Computed values

According to r2SCAN, CdScCsCl6 (space group #149) has a frequency of the lowest Γ-point optical mode (negative values denote imaginary frequencies) of 45.96 1/cm, a relative permittivity ε_r (electronic contribution, averaged over directions) of 2.629, a direction-averaged n(0) of 1.621 and a linear birefringence (e-ray index minus o-ray index) of -0.107.
At the PBEsol level, Ga4Zn3Y (space group #123) shows a DOS near E_F (about ±0.2 eV) of 0.177 states/eV per atom.
According to PET-MAD-S 1.6 (machine-learned potential), LiRbGeF6 (space group #149) has a bulk elastic modulus of 31 GPa.
At the MACE-MPA-0 (machine-learned potential) level, VTi3CN (space group #44) shows a cell volume per atom of 12.6 A^3/atom.
According to PBEsol, AlGaNSb (space group #9) has a frequency of the lowest Γ-point optical mode (negative values denote imaginary frequencies) of 85.39 1/cm.
At the r2SCAN level, o-HfO2 (space group #29) (under biaxial strain of -2% in the (001) plane) shows a frequency of the lowest Γ-point optical mode (negative values denote imaginary frequencies) of 128.7 1/cm, an average lattice thermal conductivity at 300 K of 14.69 W/m-K and an average κ_L at 300 K (isotopically pure) of 14.75 W/m-K. As measured, unstrained HfO2 (phase not stated) has a thermal conductivity of 1.73 W/(m K) (ceramic).
According to SOGGA, CsNO3 (space group #59) has a cell volume per atom of 17.2 A^3/atom. In the lab, CsNO3 (P31) shows a volume of 17.70 Å³/atom (diffraction).
According to MACE-MPA-0 (machine-learned potential), SnNa2Br4 (space group #65) has a cell volume per atom of 33.4 A^3/atom.
At the optB88-vdW level, In3Ga3Sb2P4 (space group Cm) (remark: doubtful: it includes the strain energy of another functional's geometry) shows a ΔE_f of -0.18 eV/atom.
According to HSE06, CaMgZn2Bi2N6 (space group P1) (remark: doubtful: it includes the strain energy of another functional's geometry) has an enthalpy of mixing ΔH_mix from the P1 end members CaMg3Bi2N6 and CaZn3Bi2N6 of -2.431 meV per atom.
At the SevenNet-0 (machine-learned potential) level, NbTaCa2O7 (space group #8) shows a transverse elastic wave velocity in the polycrystal of 2.525 km/s and a θ_D from elastic constants of 331.4 K.
At the PBEsol level, VRb2KO4 (space group #121) (at 2.5 GPa) shows a cell volume per atom of 18.8 A^3/atom.
According to HSE06, PbSn2Ca3Se6 (space group #12) (remark: doubtful: the gap is so narrow that the bands may be inverted) has a CBM effective mass of 0.08 m_0.
According to PBEsol, GaAl2InBAs5 (space group #8) (under biaxial strain of +3% in the (001) plane) has a frequency of the lowest Γ-point optical mode (negative values denote imaginary frequencies) of 53.37 1/cm.
At the PBEsol level, ordered Si0.5Ge0.5 (space group #24) shows a cell volume per atom of 21.3 A^3/atom.
At the r2SCAN level, In3AlN2PAs (space group #1) (-2% [001] uniaxial strain) shows a cell volume per atom of 18.8 A^3/atom.
According to MACE-MPA-0 (machine-learned potential), Mo3Nb2Ti (space group #35) (under biaxial strain of +3.6% in the (100) plane) has a strain energy per atom of 45.31 meV per atom and an average in-plane normal stress (+ tensile, − compressive) of 11.40 GPa.
At the PBEsol level, Au2SrO4 (space group #88) (remark: without LO-TO splitting) shows a top zone-centre optical mode of 621 1/cm.
According to PBEsol, GaCaAsO (space group #186) has an elastic modulus C13 of 35.09 GPa, an elastic modulus C33 of 95.52 GPa, an elastic modulus C44 of 30.73 GPa, a Poisson's ratio (Hill) of 0.264, an isotropic aggregate V_P of 5.128 km/s and a transverse elastic wave velocity in the polycrystal of 2.904 km/s.
According to LDA (VWN), Cu2BaSb2 (space group #129) has a DOS near E_F (about ±0.2 eV) of 0.352 states/eV per atom.
According to r2SCAN+rVV10, Al2TaF8 (space group #12) has a frequency of the lowest Γ-point optical mode (negative values denote imaginary frequencies) of -134.7 1/cm.
At the HSEsol level, Rb2ZrCl6 (space group R-3) (+2.4% biaxial strain in the (11-20) plane) shows a calculated band gap E_g of 4.77 eV.
At the M06-SX level, ScGaAlN3 (space group P3m1) (+1% uniaxial strain along [1-100]) shows a calculated band gap E_g of 2.85 eV.
At the CAM-B3LYP level, BiK2CsF6 (space group #146) (at 6 GPa) shows a calculated band gap E_g of 9.34 eV.
At the LDA level, B2 YZn (space group Pm-3m) shows a cell volume per atom of 20.9 A^3/atom. When it is measured, the volume is 22.56 Å³/atom (diffraction).
According to LMBJ, AlMg2NaS4 (space group #121) has a calculated band gap E_g of 5.01 eV.
According to optPBE-vdW, Pt5Y (space group #216) has a cell volume per atom of 18.0 A^3/atom.
At the r2SCAN level, Ca3Al2As4 (space group C2/c) (-2.4% biaxial strain in the (010) plane) shows a strain energy per atom of 10.90 meV per atom and an average in-plane normal stress (+ tensile, − compressive) of -3.173 GPa.
According to RPA@PBEsol, Cu4NbIn (space group #216) (remark: doubtful: it includes the strain energy of another functional's geometry) has a ΔE_f of 0.07 eV/atom.
According to HSE06, Zn3CaBa2O3S3 (space group #146) has a cell volume per atom of 20.0 A^3/atom.
At the SG4 level, CdSb2 (space group #98) shows an elastic modulus C33 of 65.61 GPa, an elastic modulus C44 of 22.97 GPa and a Poisson's ratio (Hill) of 0.346.
According to WC, Al2Se3 (space group #44) has a calculated lowest direct band-gap energy E_dir of 1.490 eV. As measured, Al2Se3 (wurtzite, P63mc) has a band gap of 3.1 eV (298 K).